Mn10PbSi (C2/m, no. 12) | DFT-r2SCAN | calculated band gap E_g: 0.0 eV
NaMnSe2 (I-4m2) | DFT-PBEsol | bulk modulus B: 37 GPa
Rb2VF4 (I4/mmm), +1% biaxial strain in the (001) plane | LC-ωPBE | calculated band gap E_g: 8.9 eV
Al2ZrO5 (Cmcm, no. 63) | DFT-r2SCAN | volume: 11 Å^3/atom
Ca2AgAuP2 (C2/m, no. 12) | DFT-PBEsol | density of states within about 0.4 eV of the Fermi energy: 0.208 states/eV per atom | highest Gamma-point phonon wavenumber of the calculated cell: 323.8 cm⁻¹ | E_mix (ref. CaAuP and CaAgP, both P63/mmc): 3.945 meV atom⁻¹
LuH2Cl (R-3m, no. 166), constrained to the LuH2Br lattice | DD-r²SCANH | calculated band gap E_g: 3.4 eV
Ti2Sn (I4/mmm), on the lattice of Hf2Sn | HISS | calculated band gap E_g: 0.0 eV
BaSr3Ag4Se6 (Cm, no. 8) | DFT-r2SCAN | ΔE_f: -1.4 eV atom⁻¹
InGa4NAs4 (R3m, no. 160) | PET-MAD-S 1.6 (machine-learned potential) | volume: 21 Å^3/atom
Ag3CuS2 (R-3m, no. 166) | DFT (LDA) | lowest q = 0 optical phonon frequency ν_opt (minus sign if imaginary): -41.70 cm⁻¹
C40 CrSi2 (P6222, no. 180) | DFT-HSE06 | calculated band gap E_g: 1.4 eV [measured: band gap = 0.34 eV (300 K, bulk sample)]
Co3CuAl4 (P4/mmm, no. 123) | DFT-HSE06 | density of states within about 0.2 eV of the Fermi energy: 0.240 states/eV per atom | Hill shear modulus: 121.0 GPa | Hill Young's modulus E_H: 295.3 GPa | second-order elastic constant C11: 330.2 GPa | second-order elastic constant C12: 106.9 GPa | second-order elastic constant C13: 117.0 GPa
delafossite ScCuO2 (R-3m), +1.5% biaxial strain in the (11-20) plane, other dimensions held | DFT-PBEsol (remark: without LO-TO splitting) | maximum zone-center phonon frequency (no LO-TO splitting): 658 cm⁻¹
CdGePBi (I212121, no. 24) | DFT-r2SCAN | volume: 28 Å^3/atom
CsSr2O6I (R3) | DFT-PBEsol | average ε_∞: 3.332 | static refractive index n(0) averaged over directions: 1.825 | birefringence (n_e − n_o): -0.048
TaNbCo2SiGe (I-4) | HLE17 (remark: doubtful) | CBM effective mass: 1.30 m₀
Ti6As (P-31m, no. 162) | PET-OMAD-S (machine-learned potential) | lowest q = 0 optical phonon frequency ν_opt (minus sign if imaginary): 35.49 cm⁻¹
Cr4Ru (I4/m, no. 87) | MS-PBEl | volume: 12 Å^3/atom
Nb2NiSi2 (P4/mbm) | DFT-r2SCAN | ΔE_f: -0.6 eV atom⁻¹
Hf2ZnN (Cmcm, no. 63) | DFT-r2SCAN | volume: 15 Å^3/atom
antifluorite Mg2C | r²SCAN+D4 | volume: 13 Å^3/atom
ZrFeIrIn (F-43m), on the lattice of TiFeIrIn | DFT-PBEsol | lowest q = 0 optical phonon frequency ν_opt (minus sign if imaginary): 206.2 cm⁻¹
LaAuZn2Sn (I4mm) | PET-MAD-S 1.6 (machine-learned potential) | lowest q = 0 optical phonon frequency ν_opt (minus sign if imaginary): 39.44 cm⁻¹
Ge2Si2C (R3m, no. 160), (0001)-plane biaxial strain: +2.4%, cell clamped out of plane | DFT-r2SCAN | lowest q = 0 optical phonon frequency ν_opt (minus sign if imaginary): 57.61 cm⁻¹
ZrNiSi4 (R-3m, no. 166) | DFT-PBEsol | lowest q = 0 optical phonon frequency ν_opt (minus sign if imaginary): 129.9 cm⁻¹ | basal-plane resistivity due to electron-phonon scattering at 300 K: 40.98 μΩ·cm | phonon-limited resistivity along the c axis at 300 K: 16.45 μΩ·cm | electron-phonon coupling constant λ: 0.235 | electron MFP at 300 K: 10.36 nm
YFeAl2 (Cmcm) | DFT-HSE06 | density of states within about 0.2 eV of the Fermi energy: 0.349 states/eV per atom | electron spin polarization in an energy window around E_F: -21.42 % | largest on-site spin moment: 2.880 μ_B
MgZn2O3 (P3m1), +1% biaxial strain in the (0001) plane | r²SCANh | calculated band gap E_g: 2.6 eV [measured: MgZn2O3 (alloy, P63mc): band gap = 3.99 eV (film, optical transmission)]
NaAsF6 (R-3, no. 148) | DFT-PBEsol | volumetric mass density: 2.953 g/cm3 | mean nearest-neighbour (NN) spacing: 1.841 Å | a: 5.382 Å | c: 14.25 Å | mean bond length between the Na site and its 6 nearest neighbours: 2.330 Å [measured: a = 5.336, c = 13.979 Å (powder XRD)]
CaGa2S2Se2 (Cccm), on the lattice of SrGa2S2Se2 | HSE12 (remark: without LO-TO splitting) | maximum zone-center phonon frequency (no LO-TO splitting): 378 cm⁻¹
ordered BaSi0.5Ge0.5 (Amm2, no. 38) | DFT-PBEsol | density of states within about 0.2 eV of the Fermi energy: 0.339 states/eV per atom | Hill shear modulus: 18.69 GPa | Hill Young's modulus E_H: 47.52 GPa | direction-averaged Drude plasma frequency: 1.952 eV | (ρλ)_avg over directions: 52.96 10⁻¹⁶ Ω m² | Poisson's ratio (Hill): 0.272
MgCdIn4O8 (F-43m, no. 216) | DFT-PBEsol | ΔE_f: -1.7 eV atom⁻¹
Ni3ZnAl2 (P4/mmm, no. 123) | HISS | lowest q = 0 optical phonon frequency ν_opt (minus sign if imaginary): 140.2 cm⁻¹